Task: estimate the PBEsol result for YFe2Si2 in I4/mmm.
Answer: DOS within ~0.2 eV of EF 0.948 states/eV per atom, G_VRH 86.89 GPa, E_Hill 219.5 GPa, elastic constant C11 264.1 GPa, elastic constant C12 94.19 GPa and elastic constant C13 111.1 GPa

Task: estimate the rVV10 result for K2NaLiCu4Se4 in C2/m (remark: doubtful: it includes the strain energy of another functional's geometry).
Answer: ΔH_mix relative to KNaCu2Se2 (P-3m1) and KLiCu2Se2 (P-3m1) 4.370 meV atom⁻¹

Task: estimate the HISS result for TaPd in P4/nmm (-0.8% uniaxial strain along [100]).
Answer: DOS within ~0.2 eV of EF 0.330 states/eV per atom, ⟨vF⟩ 6.469 10⁵ m/s, E(ε) − E(0) 0.545 meV atom⁻¹ and uniaxial normal stress (compression negative) -1.442 GPa

Task: estimate the PBEsol result for Nb2IrZn in P4/mmm.
Answer: Debye temperature (elastic) 371.9 K

Q: What does r²SCAN+D3(BJ) give for BSe in P-3m1 (remark: doubtful: two programs disagree under rev-vdW-DF2)?
A: The length of lattice vector c is 7.153 angstrom.

Q: What does HSEsol give for zinc sulfide (ZnS) in P3m1 (ε_biax = +1% in the (11-20) plane)?
A: The calculated minimum direct band gap is 3.148 eV.
Experiment gives unstrained ZnS (zincblende, F-43m) a band gap of 3.7 eV (300 K).

Task: estimate the PET-OMAD-S (machine-learned potential) result for GaAlSe3 in R32.
Answer: G_VRH 29.17 GPa, E_Hill 77.51 GPa, elastic constant C11 124.5 GPa, elastic constant C12 60.40 GPa, elastic constant C13 45.58 GPa and elastic constant C33 126.3 GPa

Task: estimate the r2SCAN result for Ta2WCu in Fm-3m (remark: without LO-TO splitting).
Answer: highest Γ-point phonon frequency 187 cm-1

Q: What does SCAN give for Nb3Mo3Al2 in R32?
A: The DOS within ~0.2 eV of EF is 0.926 states/eV per atom.

Task: estimate the HISS result for Hf5S3Se5Te2 in P3m1 (+4.5% biaxial strain in the (0001) plane, other dimensions held).
Answer: calculated VBM–CBM gap 0.85 eV

Task: estimate the rVV10 result for SiSTe in R-3m (+1.5% biaxial strain in the (0001) plane, other dimensions held) (remark: without LO-TO splitting).
Answer: highest Γ-point phonon frequency 382 cm-1

Task: estimate the r2SCAN result for VPt in P4/mmm.
Answer: mean atomic volume 14.0 Å³/atom
In the lab, it shows a volume of 14.08 Å³/atom (diffraction).